{"compound": "YAuGe", "space_group": "P63mc", "system": "(11-20) surface, 9.0 Å film", "method": "DFT-PBE", "surface energy [J/m2]": 1.23}
{"compound": "cubic Ca2Si (dicalcium silicide)", "space_group": "Fm-3m", "system": "(111) surface plane, film thickness 4.1 Å", "expt.": "bulk Ca2Si (Pnma): band gap 0.9 eV (298 K, from conductivity slope or optical absorption edge, not stated which)", "method": "HSE06@PBE", "theoretical smallest direct gap [eV]": 1.379}
{"compound": "orthorhombic Ti2N2O", "space_group": "Cmc2_1", "method": "SevenNet-0 (machine-learned potential)", "bulk modulus [GPa]": 43}
{"compound": "(010) monoclinic InGa4AlN6 surface", "space_group": "Cm", "system": "film thickness 4.9 Å", "method": "PBE0@PBE", "electron affinity [eV]": 3.78}
{"compound": "Al4N3P", "space_group": "P-43m", "method": "DFT-HSE06", "theoretical widest gap near the Fermi level [eV]": 0.613, "theoretical gap between filled and empty levels [eV]": 0.613}
{"compound": "rhombohedral Sb2Te3 (antimony telluride)", "space_group": "R-3m", "system": "free-standing 2D crystal, layer count 3", "method": "PBE+D3(BJ)", "cleavage energy [J/m2]": 0.48}
{"compound": "rhombohedral NiO (nickel oxide)", "space_group": "R-3m", "system": "Sb_Ni center, substitution level 1/14", "method": "DFT-r2SCAN", "remark": "doubtful: the moment doesn't fit the electron count, so bands are partly filled on this k-mesh", "net spin moment of the cell [μB]": 2.112, "largest spin moment on one atom [μB]": 1.551}
{"compound": "(11-20) rhombohedral K4HgP2 surface", "space_group": "R-3m", "system": "film thickness 11.2 Å", "method": "DFT-PBEsol", "ionization potential [eV]": 2.72}
{"compound": "monoclinic PtNiGeSi", "space_group": "Pm", "system": "Zn_Pt center (next to 2 Ge, 2 Ni, 2 Pt and 4 Si), substitution level 1/8", "method": "DFT-PBE", "density of states within about 0.4 eV of the Fermi level [states/eV per atom]": 0.357}
{"compound": "tetragonal ZrTiO4 (zirconium titanate)", "space_group": "I-4m2", "system": "(100) surface plane, film thickness 3.9 Å", "expt.": "bulk ZrTiO4 (alloy, Pbcn): band gap 3.65 eV (diffuse reflectance at room temperature)", "method": "HSE03", "theoretical smallest direct gap [eV]": 5.297}
{"compound": "hexagonal LaRh3B2", "space_group": "P6/mmm", "system": "V_La (q = 0) center, 36-atom supercell, elemental reference states", "method": "DFT-r2SCAN", "formation energy [eV]": 2.61}
{"compound": "(001) orthorhombic TiRuSi surface", "space_group": "Pnma", "system": "film thickness 10.9 Å", "method": "DFT-PBE", "surface energy [J/m2]": 2.40}
{"compound": "orthorhombic CoPtSi2", "space_group": "Pmc2_1", "method": "DFT-PBEsol", "formation energy [eV/atom]": -0.73}
{"compound": "cubic Li2NiIn", "space_group": "F-43m", "system": "In_Li (q = 0) center (next to 4 In and 4 Li), 32-atom supercell", "method": "DFT-PBEsol", "density of states within about 0.4 eV of the Fermi level [states/eV per atom]": 0.418}
{"compound": "InGa5P6", "space_group": "P3m1", "system": "neutral P-on-Ga antisite (site 4 of 5), 36-atom cell, from the pure elements", "method": "DFT-PBE", "formation energy [eV]": 2.54}
{"compound": "Sn2GeS2Se4", "system": "free-standing 2D crystal", "method": "DFT-PBE", "remark": "doubtful", "ionization potential [eV]": 5.55}
{"compound": "monoclinic Ga4AlP2As3", "space_group": "Cm", "system": "Ge_As center (site 2 of 3), substitution level 1/9", "method": "DFT (LDA)", "substitution energy [eV]": 1.09}
{"compound": "monoclinic NbAs2 (niobium diarsenide)", "space_group": "C2/m", "system": "(100) surface plane, film thickness 8.2 Å", "method": "rSCAN", "work function [eV]": 4.76}
{"compound": "TaNbW2S8", "system": "neutral W vacancy in a sheet, 36-atom cell", "method": "rev-vdW-DF2", "remark": "doubtful", "density of states within about 0.4 eV of the Fermi level [states/eV per atom]": 0.491}
{"compound": "hcp Ir", "space_group": "P63/mmc", "system": "(10-10) surface, 9.4 Å film", "method": "WC", "remark": "doubtful: it includes the strain energy of another functional's geometry", "surface energy [J/m2]": 2.55}
{"compound": "(0001) corundum-type gallium oxide surface", "system": "film thickness 9.0 Å", "expt.": "bulk Ga2O3 (α, corundum, R-3c): band gap 5.1 eV", "method": "HSE06@PBE", "theoretical band gap [eV]": 4.62}
{"compound": "NbWTe4", "space_group": "P-6m2", "system": "I substituting for Te (next to 3 W), 25% I", "method": "rev-vdW-DF2", "density of states within about 0.4 eV of the Fermi level [states/eV per atom]": 0.857}
{"compound": "CaMg14Mn", "space_group": "Amm2", "system": "neutral Mg vacancy (site 6 of 7), 32-atom cell", "method": "DFT-r2SCAN", "density of states within about 0.4 eV of the Fermi level [states/eV per atom]": 0.433, "spin polarisation near the Fermi level [%]": -10.85, "net spin moment of the cell [μB]": 7.826, "largest spin moment on one atom [μB]": 4.117}
{"compound": "tetragonal Sr2TiNbO6", "space_group": "I4/m", "method": "DFT-PBE", "lattice constant a [Å]": 5.642, "lattice constant c [Å]": 8.028, "density [g/cm³]": 5.355, "mean distance to the nearest neighbour [Å]": 2.136, "shortest distance between two atoms [Å]": 1.996}
{"compound": "orthorhombic Mo2SiGe3", "space_group": "Pmc2_1", "system": "V_Si (q = 0) center, 24-atom supercell, elemental reference states", "method": "DFT-PBEsol", "formation energy [eV]": 3.12}
{"compound": "MoSi2-type Ti2Pd", "space_group": "I4/mmm", "system": "(100) surface, 4.6 Å film", "method": "DFT-PBEsol", "surface energy [J/m2]": 2.38}
{"compound": "ZrO2", "space_group": "P42/nmc", "system": "(100) surface, 9.0 Å film", "expt.": "bulk ZrO2 (tetragonal, P42/nmc): band gap 5.8 eV", "method": "HSE06@PBE", "theoretical band gap [eV]": 4.90}
{"compound": "SnGe2Se2Te", "space_group": "P3m1", "method": "MACE-MPA-0 (machine-learned potential)", "lowest optical phonon at the zone centre (negative if imaginary) [cm⁻¹]": 44.81}
{"compound": "trigonal SiGe", "space_group": "P-3m1", "system": "Ga_Si center (next to 4 Si), biaxial ε∥ = -1.2% on (0001), doping level 1/16", "method": "DFT-PBEsol", "remark": "doubtful", "mean distance from the doped site to its 4 nearest neighbours [Å]": 2.393}
{"compound": "monoclinic Ge3Si3N8", "space_group": "C2", "system": "O_N center (site 1 of 4), doped with 6.25% oxygen", "method": "DFT-PBE", "lattice constant a [Å]": 9.460, "lattice constant b [Å]": 6.678, "lattice constant c [Å]": 6.694, "mean distance from the doped site to its 3 nearest neighbours [Å]": 1.949, "change in volume per atom [%]": 1.837}
{"compound": "Al2AsSb", "space_group": "Cm", "method": "MACE-MPA-0+D3(BJ) (machine-learned potential)", "shear modulus (Hill average) [GPa]": 28.32, "Young's modulus (Hill average) [GPa]": 74.86, "elastic constant C11 [GPa]": 112.5, "elastic constant C12 [GPa]": 48.04, "elastic constant C13 [GPa]": 45.62, "elastic constant C33 [GPa]": 126.5}
{"compound": "hexagonal BaSi2 (barium disilicide)", "space_group": "P6/mmm", "system": "(11-20) surface plane, film thickness 6.1 Å", "method": "DFT (LDA)", "mean distance to the nearest neighbour [Å]": 2.714, "distance between the film's outermost nuclei [Å]": 4.736, "shortest distance between two atoms [Å]": 2.364}